With r2SCAN meta-GGA, we obtain for Vac_F^0 (site 2 of 2) in AgVF6 (P42/mcm, #132) (supercell of 32 atoms) a theoretical max. energy gap near E_F of 1.120 eV and a theoretical HOMO-LUMO energy gap ΔE_HL of 0.017 eV.
Calculations on F substituting for O (site 2 of 4) in FeNbO4 (C2/m) (1 in 24) with r2SCAN+rVV10 (remark: not the ground state) yield a theoretical max. energy gap near E_F of 0.850 eV and a theoretical HOMO-LUMO energy gap ΔE_HL of 0.267 eV. Experiment gives undoped FeNbO4 (phase not stated) an optical gap of 2.05 eV (indirect, photoelectrolysis quantum efficiency).
Calculations on a neutral Th vacancy in K2ThAu2Te4 (C2/m) (36-atom cell) with SCAN+rVV10 yield a theoretical max. energy gap near E_F of 0.723 eV and a theoretical HOMO-LUMO energy gap ΔE_HL of 0.000 eV.
With HSE06 hybrid DFT, we obtain for Hf_Zr in a sheet of ZrSe2I2 (16.7% Hf substitution) a theoretical max. energy gap near E_F of 2.177 eV and a theoretical HOMO-LUMO energy gap ΔE_HL of 2.177 eV.
With PBE0, we obtain for ReGe11N12O6 (P1) (remark: doubtful) a theoretical max. energy gap near E_F of 2.494 eV.
Calculations on Bi_S (site 1 of 3) in wurtzite-stannite Cu2CdSiS4 (sublattice concentration 1/16) with vdW-DF-cx+U yield a theoretical max. energy gap near E_F of 0.399 eV and a theoretical HOMO-LUMO energy gap ΔE_HL of 0.000 eV. In the lab, undoped Cu2CdSiS4 (Pmn21) shows an optical gap of 2.52 eV (at an unstated temperature, by diffuse reflectance spectroscopy).
Calculations on P substituting for Se (site 3 of 8) in HgZn7Se8 (Pm) (1 in 16) with HSE06 hybrid DFT (remark: doubtful: a missing or small moment may come from starting with too little spin, or none) yield a theoretical max. energy gap near E_F of 1.688 eV, a total spin moment per cell of 0.000 μB and a largest single-site spin moment (m_max) of 0.000 μB.
Calculations on Al_Pb^0 (site 2 of 2) in NaAlPb2O6 (R3, #146) (supercell of 40 atoms) with DD-r2SCANH (remark: doubtful) yield a theoretical max. energy gap near E_F of 1.149 eV.
Calculations on Ru substituting for Si in β-Y2Si2O7 (C2/m) (25% Ru) with DD-r2SCANH yield a theoretical max. energy gap near E_F of 4.857 eV and a theoretical HOMO-LUMO energy gap ΔE_HL of 4.857 eV.
Calculations on Sb_Co in Sr2CoTeO6 (P21/c, #14) (sublattice concentration 1/4) with HISS yield a theoretical max. energy gap near E_F of 2.152 eV, a theoretical HOMO-LUMO energy gap ΔE_HL of 0.000 eV, a total spin moment per cell of 8 μB and a largest single-site spin moment (m_max) of 2.705 μB.
With HSE06 hybrid DFT, we obtain for Bi_Si in cubic CaSiO3 perovskite (sublattice concentration 1/8) a theoretical max. energy gap near E_F of 3.548 eV, a theoretical HOMO-LUMO energy gap ΔE_HL of 0.756 eV, a total spin moment per cell of 1 μB and a largest single-site spin moment (m_max) of 0.361 μB.
Calculations on In2Al6SnSb7 (Imm2, #44) (dopants on mutually distant sites) with HSE06 hybrid DFT (remark: doubtful: the cells may differ in a second way, such as a distortion that only some of them made, so their differences needn't come from the stated change) yield a theoretical max. energy gap near E_F of 0.928 eV.